DFT results

In3Ta2HfTi6 in Cmmm / PET-OMat-S (machine-learned potential) / volume: 18.9 Å³ per atom
AlPSe4 in I-4 / PET-OMAD-S (machine-learned potential) / volume: 25.3 Å³ per atom
ZnAuAgMgCa in C222_1 / PET-OMAD-S (machine-learned potential) / volume: 20.6 Å³ per atom
ZnPbBr2I2 in C2/m / LDA+U / volume: 31.0 Å³ per atom
antifluorite magnesium silicide, -1% equibiaxial strain in (111) / N12 / volume: 19.6 Å³ per atom [expt.: unstrained Mg2Si (Fm-3m): volume = 21.22 Å³/atom (diffraction)]
CaPdAg in Imma / DFT-HSE06 / volume: 20.7 Å³ per atom
Ti2VPt in P4/mmm / rev-vdW-DF2 / volume: 15.1 Å³ per atom
Hf6C2O in P-31m / rev-vdW-DF2 / volume: 15.7 Å³ per atom
1T-PdS2 in P-3m1 / HSE06+D3(BJ) / volume: 16.1 Å³ per atom [expt.: PdS2 (Pbca): volume = 18.99 Å³/atom (diffraction)]
cubic boron phosphide, -0.8% [001] uniaxial strain / r2SCAN+rVV10 / volume: 11.5 Å³ per atom [expt.: unstrained BP (F-43m): volume = 11.77 Å³/atom (diffraction)]
Sr3Ca5As4 in C2 / DFT-PBEsol / volume: 28.4 Å³ per atom
AuPd2V in P4/mmm, +1.5% [100] uniaxial strain / HISS+SOC / volume: 15.1 Å³ per atom
Al9TaTi2 in Fmmm / DFT-r2SCAN / volume: 15.6 Å³ per atom
W2SrBa2O9 in R-3m / DFT-PBEsol / volume: 13.5 Å³ per atom
InIr2Zr in I4/mmm / HISS / volume: 16.8 Å³ per atom
CaHSCl in P63mc / PET-OMat-S (machine-learned potential) / volume: 25.9 Å³ per atom
cubic double perovskite strontium aluminum niobate, -0.5% equibiaxial strain in (110) / DFT-PBEsol / volume: 11.6 Å³ per atom
N (nitrogen) in P6_3/mmc, under an applied pressure of 0.5 GPa / MACE-MPA-0+D3(BJ) (machine-learned potential) / volume: 21.4 Å³ per atom
Pb2ZrTiO6 (PZT 50/50) in Cm, -1.5% equibiaxial strain in (010) / DFT-HSE06 / volume: 13.5 Å³ per atom
Co2Mo in Cmcm, under an applied pressure of 20 GPa / DFT-PBEsol / volume: 10.9 Å³ per atom
HgCd3S2Se2 in R3m / vdW-DF3-opt1 / volume: 21.6 Å³ per atom
Ti2RhAl8 in P4/mmm / DFT-PBEsol / volume: 15.7 Å³ per atom
Cd4TeS3 in P-43m / PET-OMAD-S (machine-learned potential) / volume: 26.9 Å³ per atom
InSc3N4 in Pm-3m, -3% [111] uniaxial strain / DFT-PBEsol / volume: 11.3 Å³ per atom